DFT results

In experiments on GeO2 (P42/mnm), the bulk modulus is 259 GPa (tetragonal). When argutite (germanium dioxide) is calculated with BEEF-vdW, Reuss's bound, as under hydrostatic pressure, the bulk modulus B is 188 GPa.

We ran PBEsol, Reuss's bound at 300 K, on the crystal relaxed again in that on hexagonal HoMnO3 (holmium manganite) in P63cm and found that its bulk modulus B is 160 GPa.

In experiments on CuI (F-43m), the bulk modulus is 36.6 GPa (powder, high-pressure neutron diffraction). We ran revPBE on marshite (copper(I) iodide) and found that its bulk modulus B is 33 GPa.

When TlBr (Pm-3m) is measured, the bulk modulus is 22.5 GPa. When CsCl-type TlBr in Pm-3m is calculated with optB88-vdW, the bulk modulus B is 25 GPa.

When monoclinic CsH2PO4 (cesium dihydrogen phosphate) in P21/m is calculated with vdW-DF-cx, the bulk modulus B is 23 GPa.

When CuAlS2 (I-42d) is measured, the bulk modulus is 94 GPa (chalcopyrite). When chalcopyrite copper aluminum disulfide is calculated with HSEsol, the bulk modulus B is 89 GPa.

Experimentally, BaTiO3 (Pm-3m) has a bulk modulus of 200 GPa (cubic perovskite). When cubic perovskite barium titanate is calculated with rev-vdW-DF2, the bulk modulus B is 172 GPa.

In experiments on Ca4Al6WO16 (sodalite type), the bulk modulus is 59 GPa. When Ca4Al6WO16 in I-43m is calculated with HSE06, the bulk modulus B is 89 GPa.

In experiments on LaRu4Sb12 (Im-3), the bulk modulus is 98 GPa. We ran r²SCAN+rVV10 on filled skutterudite LaRu4Sb12 and found that its bulk modulus B is 108 GPa.

Measurements on CaTiSiO5 (C2/c) find a bulk modulus of 131.4 GPa (titanite structure, A2/a, isothermal, high-pressure phase, fit to data above 3.6 GPa, K' fixed at 4, high-pressure X-ray diffraction). We ran revTPSS, Reuss's bound, as under hydrostatic pressure on sphene (calcium titanium silicate) in C2/c and found that its bulk modulus B is 122 GPa.

When CaGeO3 (Pnma) is measured, the bulk modulus is 198 GPa (perovskite, isotropic aggregate). We ran PBEsol on calcium metagermanate perovskite in Pnma and found that its bulk modulus B is 184 GPa.

When CaMg(CO3)2 (R-3) is measured, the bulk modulus is 94 GPa (dolomite). When dolomite calcium magnesium carbonate is calculated with PET-MAD, Reuss's bound at 300 K, on a structure that the potential relaxed and DFT didn't, the bulk modulus B is 88 GPa.